Calculated properties

| formula | symmetry | functional | cell volume per atom [Å3/atom] | experimental value |
|---|---|---|---|---|
| Sr2YIrO6 | P2_1/c | DFT-r2SCAN | 13.7 | - |
| CsAgF6 | R-3 | r2SCAN+rVV10 | 16.6 | - |
| Mn3SbO6 | P1 | r2SCAN+rVV10 | 11.2 | - |
| MoFeP | Pnma | DFT-r2SCAN | 11.9 | - |
| GdMg4Pt3 | Immm | DFT-r2SCAN | 19.3 | - |
| Li2OsPtB2 | Fdd2 | DFT-PBE | 12.7 | - |
| Rb2BaMo2O8 | R-3m | DFT-r2SCAN | 18.2 | - |
| RbBeVS4 | I-4 | DFT-r2SCAN | 24.7 | - |
| Ca3Ir4Si4 | I-43m | DFT-r2SCAN | 18.6 | volume = 18.55 Å³/atom (diffraction) |
| orthorhombic KNbO3 | - | DFT-PBE | 13.5 | volume = 12.94 Å³/atom (diffraction) |
| Li2Si2O5 | Ccc2 | DFT-PBE | 11.7 | volume = 11.23 Å³/atom (293 K, diffraction) |
| perovskite CaMnO3 | Pnma | r2SCAN+rVV10 | 10.2 | - |